DFT results

PET-OMAD-S (machine-learned potential) gives Y₂Ga₂AlInN₆ (space group P1) (uniaxial [001] strain of +1.5%) an E_strain of 1.337 meV atom⁻¹ and an applied uniaxial stress (σ > 0 for tension) of 2.077 GPa. PBE+D3(BJ) gives SnPtS₂Se₂ (space group P3m1) an isotropic shear modulus μ (Hill approximation) of 25.19 GPa, an isotropic Young's modulus in the Voigt–Reuss–Hill (VRH) scheme of 63.05 GPa, a stiffness matrix element C11 of 139.9 GPa, a stiffness matrix element C12 of 44.39 GPa, a stiffness matrix element C13 of 20.17 GPa and a stiffness matrix element C33 of 32.78 GPa. r2SCAN gives orthorhombic TlI (remark: doubtful: it includes the strain energy of another functional's geometry) an energy relative to the CsCl-type phase of -18.22 meV atom⁻¹. When Ga0.75Al0.25As (alloy, F-43m) is measured, the band gap is 1.81 eV (film, 300 K, direct, reflectivity). HSE06@PBE predicts that Ga3AlAs4 (space group Amm2) (-1.5% uniaxial strain along [001]) has a calculated Eg (direct) of 1.070 eV. r2SCAN gives Sc₄YInN₆ (space group Pm) an electron effective mass of 0.31 m_e. When LuFeO3 (Pnma) is measured, the volume is 10.94 Å³/atom (diffraction). CHGNet 0.3.0 (machine-learned potential) predicts that h-LuFeO₃ (space group P6₃cm) has a V/N of 12.3 Å^3/atom. PBEsol predicts that CdSiTe2 (space group P-6m2) has a calculated energy band gap of 0.00 eV. PBEsol+D3(BJ) predicts that Rb₃Au₃Sb₂ (space group R3̄m) (uniaxial [0001] strain of -1.5%) has a calculated energy band gap of 0.84 eV. MACE-MPA-0 (machine-learned potential) gives TaMn6Al3As3 (space group P-6m2) (-3.6% biaxial strain in the (0001) plane, other dimensions held) an E_strain of 23.90 meV atom⁻¹ and a mean biaxial stress (tension positive) of -8.713 GPa. PBE+D3(BJ) predicts that ordered WS₁.₂₅Se₀.₇₅ (space group Pm) (-1% (001) biaxial strain) has a calculated Eg (direct) of 1.075 eV. PBE predicts that Sc₆Mn₆OsGa₁₆ (space group Immm) has a magnetization M of 0.34 Bohr magnetons per atom. In experiments on unstrained TiFe2Sn (Fm-3m), the volume is 14.01 Å³/atom (diffraction). CHGNet 0.3.0 (machine-learned potential) gives Heusler TiFe₂Sn (space group Fm3̄m) (-1% (001) biaxial strain) a V/N of 13.8 Å^3/atom. PBE predicts that a sheet of MoO3 (+1.5% biaxial strain in its plane) has a calculated Eg (direct) of 2.957 eV. MACE-MPA-0 (machine-learned potential) gives WSiC₂ (space group P6₃mc) (-2% (0001) biaxial strain) an E_strain of 10.31 meV atom⁻¹ and a mean biaxial stress (tension positive) of -7.634 GPa. PBEsol gives LaYPt₄Ga₄ (space group P4mm) (remark: doubtful) a D(EF) of 0.646 states/eV per atom. MACE-MPA-0 (machine-learned potential) predicts that BaCaHf2O6 (space group P4/mmm) has a stiffness matrix element C44 of 66.02 GPa, a Poisson's ratio νH in the Hill approximation of 0.275, a longitudinal sound velocity vl (polycrystalline) of 6.185 km/s, a polycrystalline transverse sound velocity of 3.444 km/s and a Debye temperature from elastic wave velocities of 470.2 K. PBEsol gives Ti₄AlInN₂ (space group P6̄m2) a V/N of 13.5 Å^3/atom. PBE gives AlNbO₄ (space group Cmmm) a polycrystalline transverse sound velocity of 4.787 km/s and a Debye temperature from elastic wave velocities of 721.5 K. PET-MAD-S 1.6 (machine-learned potential) gives Ti4Si3Ge (space group P2/m) (-1.5% uniaxial strain along [100]) an E_strain of 1.113 meV atom⁻¹ and an applied uniaxial stress (σ > 0 for tension) of -1.524 GPa. LDA predicts that Fe₃Co₂Ni (space group P4/mmm) has an enthalpy of formation of 0.07 eV atom⁻¹. PBE gives MgHfO₃ (space group Pm3̄m) a density ρ of 6.181 g/cm3, a mean NN distance of 2.203 Å, an a of 4.069 Å and a mean bond length between the Mg site and its 12 nearest neighbours of 2.877 Å. PBEsol predicts that BaCr₂Bi₂O (space group P4/mmm) has a V/N of 22.5 Å^3/atom. PBEsol predicts that TiSiO4 (space group Cmmm) (-1.5% biaxial strain in the (001) plane) (remark: without LO-TO splitting) has a top zone-centre optical mode of 880 cm-1. r2SCAN gives ZnCdGa₄Se₈ (space group C2) (at the lattice parameters of ZnCdAl₄Se₈) a mean NN distance of 2.437 Å and a mean bond length between the Ga site and its 4 nearest neighbours of 2.423 Å.